PBEsol run on Co2 Ni1 Pd6(100) surface (Fmmm, #69), 7.6 Å slab finished: work function = 5.02 eV
DSH run on In1 O6 Sb1 Sr2 (C2/m, #12) finished: theoretical widest band gap in the vicinity of the Fermi level = 4.892 eV, theoretical occupied-unoccupied gap = 4.892 eV [experiment: In1 O6 Sb1 Sr2 (P21/c): optical gap 4.0 eV (roughly, leaving aside a weak absorption at lower energies, at room temperature, by diffuse reflectance, on a powder)]
r²SCAN run on La6 Nb1 O12 (R3̄, #148), substitutional Sr on the La site, substituted fraction x = 1/12 (remark: doubtful: the average over energy may be far from the value at the Fermi level itself, and can even change the other way) finished: mean density of states in a window of roughly ±0.4 eV centred on E_F = 0.897 states/eV per atom
PBEsol run on LuLaO2 (R-3m), neutral La vacancy, 28-atom cell finished: mean density of states in a window of roughly ±0.4 eV centred on E_F = 0.304 states/eV per atom
r²SCAN run on Fe3Pt4Ni2 (C2/m) finished: net magnetic moment μ = 1.40 μ_B/atom
MACE-MPA-0 (machine-learned potential) run on Au2 In1 Sb1(112̄0) surface (P6̄m2, #187), 8.6 Å slab finished: surface energy σ = 0.50 J/m^2
AM05 run on L12 Ni₃Fe (Pm3̄m, #221), substitutional Be on the Fe site, substituted fraction x = 1/8 finished: mean density of states in a window of roughly ±0.4 eV centred on E_F = 0.859 states/eV per atom, spin polarization around the Fermi energy = -53.83 %, net μ_spin per cell = 33.45 Bohr magnetons, largest atomic spin magnetic moment = 2.812 Bohr magnetons
PBEsol run on elpasolite Rb₂NaCrF₆, substitutional Sr on the Rb site, substituted fraction x = 1/6 finished: net μ_spin per cell = 10 Bohr magnetons, largest atomic spin magnetic moment = 2.858 Bohr magnetons
r²SCAN run on Ga1 Pb1 Sr1 Zn2 (Fmm2, #42) finished: atomic volume = 23.1 A^3/atom
r²SCAN run on Ge1 Li2 Pb1 Se4(100) surface (I4̄2m, #121), 10.3 Å slab finished: theoretical min. direct gap = 2.006 eV
r²SCAN run on Au3 Bi2 Sn2(110) surface (C2/m, #12), 12.1 Å slab finished: mean density of states in a window of roughly ±0.2 eV centred on E_F = 0.420 states/eV per atom
r2SCAN+rVV10 run on h-WO₃ (P6/mmm, #191), substitutional Mn on the W site, substituted fraction x = 1/6 (remark: doubtful: the moment doesn't fit the electron count, so bands are partly filled on this k-mesh) finished: theoretical widest band gap in the vicinity of the Fermi level = 0.620 eV, theoretical occupied-unoccupied gap = 0.000 eV [experiment: WO3 (hexagonal, P6/mmm): optical gap 3.17 eV (nanostructure, hydrothermal nanosheet film grown with 20% ethanol, UV-Vis Tauc plot)]
PBEsol run on As1 Ba2 P1 Pt4 (F222, #22) finished: mean density of states in a window of roughly ±0.4 eV centred on E_F = 0.399 states/eV per atom, mixing enthalpy with respect to I41/amd BaPt₂P and I41/amd BaPt₂As = -8.651 meV per atom
HSE06 run on Y2PtZn3 (Pmm2), neutral Zn vacancy (next to 1 Pt and 2 Zn), 24-atom cell, from the pure elements (remark: doubtful: it includes the strain energy of another functional's geometry) finished: E_f = 1.51 eV
r²SCAN run on Cr1 Fr1 N2 (Fd3̄m, #227), substitutional Ta on the Cr site, substituted fraction x = 1/8 finished: mean density of states in a window of roughly ±0.4 eV centred on E_F = 0.405 states/eV per atom
HSE06 run on Mg2 O7 V2(110) surface (C2/m, #12), 5.0 Å slab finished: E_vac − E_VBM = 8.61 eV
r2SCAN+SOC run on bcc Au, Be on a lattice site, substituted fraction x = 1/32 finished: mean density of states in a window of roughly ±0.4 eV centred on E_F = 0.285 states/eV per atom
PET-OMat-S (machine-learned potential) run on Al2 As6 In5 P1 (I4̄m2, #119), neutral In self-interstitial, pure-element reservoirs, 28-atom supercell finished: E_f = 2.21 eV
r2SCAN+rVV10 run on Sc5Al3 (I4/mmm), (100) surface, 8.7 Å film finished: surface energy σ = 1.45 J/m^2
PBEsol run on ordered Li₃As₀.₅Sb₀.₅ (P6̄m2, #187) finished: lowest zone-center optical phonon frequency (negative if imaginary) = 67.05 cm⁻¹, mean electronic dielectric constant ε_∞ = 8.053, static refractive index n(0) averaged over directions = 2.838
MS1 run on Cd8 S1 Se3 Te4 (Pm, #6) (remark: doubtful: it includes the strain energy of another functional's geometry) finished: E_form = -0.51 eV atom⁻¹
HSE06 run on K1 Se4 Ta1 Tl2 (I4̄2m, #121) finished: theoretical widest band gap in the vicinity of the Fermi level = 2.923 eV, theoretical occupied-unoccupied gap = 2.923 eV
HSE06 run on Al3 Ru4 Ti1 (I4/mmm, #139) finished: mean density of states in a window of roughly ±0.4 eV centred on E_F = 0.534 states/eV per atom
r²SCAN run on Pb3 S1 Sn2 Te4(112̄0) surface (R3m, #160), 4.4 Å slab finished: mean NN distance = 2.888 Å, extent of the slab's atomic coordinates along the surface normal = 2.380 Å, minimum distance between any two atoms = 2.580 Å
LDA run on Au1 Mg3 Pd1 (Cmcm, #63) finished: theoretical band gap = 0.00 eV
r²SCAN run on Cr3 Rh20 V1 (Fmm2, #42) finished: volumetric mass density = 11.71 g/cm^3, mean NN distance = 2.632 Å, unit-cell parameter a = 8.544 Å, lattice constant b = 16.14 Å, c-axis length = 9.315 Å, mean separation ⟨d⟩ between chromium and its 12 closest neighbors = 2.658 Å
r²SCAN run on Nb2WMo (F-43m), neutral Nb vacancy (next to 4 Mo and 4 Nb), 32-atom cell, from the pure elements finished: E_f = 3.42 eV
r²SCAN run on K2 Mg1 Sn1 Te4 (I4̄2m, #121), neutral Mg-site vacancy, simulation box of 32 atoms (remark: doubtful) finished: net μ_spin per cell = 2 Bohr magnetons
PBEsol run on Al2 Mg1 S1 Se3 (Cm, #8) finished: bulk modulus B = 40 GPa
HSE06 run on As3 Cs1 Mg2 Zn2 (Pmmm, #47), neutral As self-interstitial, simulation box of 32 atoms finished: theoretical occupied-unoccupied gap = 0.000 eV
HSE06 run on Ta2WRu (Fm-3m), neutral Ru-on-W antisite, 32-atom cell, from the pure elements (remark: doubtful: it includes the strain energy of another functional's geometry) finished: E_f = -0.71 eV
HISS+SOC run on O6 Sc1 Ta1 Zr1(100) surface (P4₂nm, #102), 4.8 Å slab finished: E_vac − E_CBM = 3.20 eV